compound; symmetry; system; theory; remark; result; measured
InBi₂Te₄; Pbam; -; PBEsol; -; ΔH_f -0.14 eV atom⁻¹; -
Au; Cmcm; -; HSE06; doubtful; calculated band-gap energy 0.00 eV; Au (Fm-3m): band gap 0 eV (a metal, no gap)
Fe2MnPd; Fm-3m; at 15 GPa; PBEsol; doubtful; net magnetization 1.79 μ_B/atom; -
SrZn₂Sb₂; P3̄m1; uniaxially strained by +1.2% along [11̄00]; PBEsol; -; cell volume per atom 26.6 Å³/atom; unstrained SrZn2Sb2 (P-3m1): volume 27.06 Å³/atom (diffraction)